Calculated properties

MnPd3Zn12 (114) surface (P4/mmm, #123)
functional: GGA-PBEsol
WF: 4.7 eV

Sr2CeMnO6 (P21/c, #14)
functional: r2SCAN+U
volumetric mass density: 5.76 g/cc
formation energy with respect to competing phases: 47 meV atom⁻¹

TiVGaC (P-3m1)
functional: r²SCAN
net magnetization: 0.0 μB/atom

MgMo3S4 (P-1, #2)
functional: HSE
calculated band gap Eg: 1.9 eV

BaMn2Ge2 (I4/mmm, #139)
functional: r²SCAN
net magnetization: 0.0 μB/atom

B4COCl6 (R3m, #160)
functional: HSE
calculated band gap Eg: 5.3 eV

BaCrN2 (010) surface (Cmce, #64)
functional: r²SCAN
γ_surf: 0.5 J/m2

HfGeO4 (I41/a, #88)
functional: HSE
calculated minimum direct energy gap: 6.36 eV
calculated band gap including spin-orbit coupling: 6.20 eV

RuVTe3 (P21/m, #11)
functional: r2SCAN+rVV10
net magnetization: 0.0 μB/atom

CeNi(BO3)2 (R-3, #148)
functional: r2SCAN+U
rigidity modulus: 53 GPa
Young modulus: 143 GPa

L12 Fe3Ga (Pm-3m), (221) surface
functional: r²SCAN
γ_surf: 2.2 J/m2

MgFePt6 (P4/mmm)
functional: PBEsol+DMFT at 600 K with a fixed double counting
DMFT magnetic-ion character of the band-edge states (lesser of the two edge values, 0 if there is no gap or a broad band defines it): 0.00 %

RuB4 (100) surface (Pmmn, #59)
functional: r²SCAN
WF: 5.0 eV

ZnAl2Se2S2 (Imma, #74)
functional: r²SCAN
heat of formation: -1.1 eV per atom

Mg2Tc (P4/nmm, #129)
functional: r²SCAN
bulk modulus: 72 GPa

Ti5Si4 (P41212, #92)
functional: PBEsol+DMFT at 600 K with a fixed double counting, paramagnetic
paramagnetic DMFT band gap: 0.0 eV
correlation-induced mass enhancement calculated with DMFT: 1.18
DMFT electronic specific heat coefficient per formula unit: 17.1 mJ/(mol K²)
highest DMFT-calculated instantaneous local moment along the quantization axis: 1.65 μB
DMFT long-time local moment along one axis in the paramagnetic state, maximum over sites: 0.14 μB

BaCu2O2 (I41/amd)
functional: r2SCANh
net magnetization: 0.0 μB/atom

Sr2InN (Cmcm, #63)
functional: r²SCAN
volume: 26 Å³/atom

Cu3Ga3SiSe8 (P-4, #81)
functional: HSE
calculated minimum direct energy gap: 1.98 eV
calculated band gap including spin-orbit coupling: 1.90 eV

Ba2PCl (R-3m, #166)
functional: HSE
heat of formation: -1.9 eV per atom

Sc2V2O7 (Fd-3m, #227)
functional: r2SCAN+U
net magnetization: 0.2 μB/atom

Ag2Ga2TeS3 (C2, #5)
functional: r2SCAN+rVV10
net magnetization: 0.0 μB/atom

Y3ZnIn2 (P-3m1), (11-20) surface
functional: r²SCAN
γ_surf: 1.0 J/m2

TbCu(SO4)(OH)3 (Pnma, #62)
functional: r2SCAN+U
remark: 4f moments left out; the magnetic order is undecided
largest atom-resolved magnetic moment: 0.73 μB
net magnetization: 0.08 T
magnetic energy difference ΔE = E_other − EFM (lowest-energy other order): 0.0 meV per magnetic atom

HfTaRe (P4/nmm, #129)
functional: r²SCAN
volumetric mass density: 16.80 g/cc
cohesive energy: 7.60 eV per atom
Fermi-level density of states: 0.33 per eV per atom

BaRh5P3 (001) surface (Cmcm, #63)
functional: r²SCAN
WF: 2.7 eV

half-Heusler MgNiSb (331) surface, no spin
functional: r²SCAN
γ_surf: 1.1 J/m2

rhombohedral LaFeO3 (R-3c), (12-32) surface
functional: r²SCAN
γ_surf: 1.2 J/m2

ZB InAs
functional: r²SCAN
calculated minimum direct energy gap: 0.08 eV
measured: band gap = 0.42 eV (zinc blende)

KGdS2 (R-3m, #166)
functional: r²SCAN
heat of formation: -2.2 eV per atom

NbV2O6 (P1)
functional: r²SCAN
net magnetization: 0.0 μB/atom

CaAl2Ge2 (P-3m1, #164)
functional: r²SCAN
volume: 21 Å³/atom
measured: volume = 21.68 Å³/atom (293 K, diffraction)